DFT results

1. Bi<sub>3</sub>Sb (Cm, no. 8), uniaxial strain ∥ [100]: +1.5%: DFT-PBE (remark: doubtful) density of electronic states g(E) within roughly 0.2 eV on either side of the Fermi level 0.094 states/eV per atom
2. InGaP<sub>2</sub> (P3m1, no. 156), uniaxial strain ∥ [0001]: -1%: CHGNet 0.3.0 (machine-learned potential) atomic volume 23.1 Å³/atom
3. KCrAs2O7 (C2): DFT-PBEsol highest spin moment of any atom 2.766 Bohr magnetons
4. Cu2InAlO4 (P-3m1): DFT-PBE bulk elastic modulus 138 GPa
5. Zn₂SnPCl₃ (P4/mmm): DFT-PBEsol density of electronic states g(E) within roughly 0.2 eV on either side of the Fermi level 0.168 states/eV per atom
6. NiHg<sub>4</sub> (Im-3m, no. 229), under 4.5 GPa: DFT (r2SCAN) atomic volume 21.4 Å³/atom
7. HgBa2CuO4 (P4/mmm), -1.5% biaxial strain in the (001) plane: MACE-MPA-0 (machine-learned potential) strain energy E<sub>s</sub> 4.097 meV per atom, mean biaxial stress (tension positive) -2.354 GPa
8. rock-salt RbBr (Fm-3m), +2% biaxial strain in the (001) plane: DFT-PBE atomic volume 44.6 Å³/atom [experiment: unstrained RbBr (Fm-3m): volume = 40.65 Å³/atom (diffraction)]
9. Cd<sub>2</sub>SSe (R-3m, no. 166): DFT (LDA) (remark: doubtful) density of electronic states g(E) within roughly 0.2 eV on either side of the Fermi level 0.167 states/eV per atom
10. ScGaO<sub>3</sub> (R32, no. 155): SevenNet-l3i5 (machine-learned potential) (remark: without LO-TO splitting) highest phonon wavenumber at q = 0 (without LO–TO splitting) 630 1/cm
11. NbMoRh<sub>6</sub> (P-6m2, no. 187): DFT-PBEsol atomic volume 14.0 Å³/atom
12. Mg<sub>4</sub>CBr<sub>4</sub> (I4/mmm, no. 139), under 3 GPa: DFT (r2SCAN) atomic volume 19.0 Å³/atom
13. cerium tritelluride, nanosheet: DFT (LDA) highest spin moment of any atom 0.620 Bohr magnetons
14. InAlPSb (Pmm2, no. 25): GW (G0W0@PBE) calculated E<sub>g</sub> 0.58 eV
15. SnGeO<sub>4</sub> (Cmmm, no. 65), under 7.5 GPa: r²SCAN+rVV10 (remark: without LO-TO splitting) highest phonon wavenumber at q = 0 (without LO–TO splitting) 871 1/cm
16. TbAl4 (Imma), -3% biaxial strain in the (001) plane: DFT-PBEsol atomic volume 17.6 Å³/atom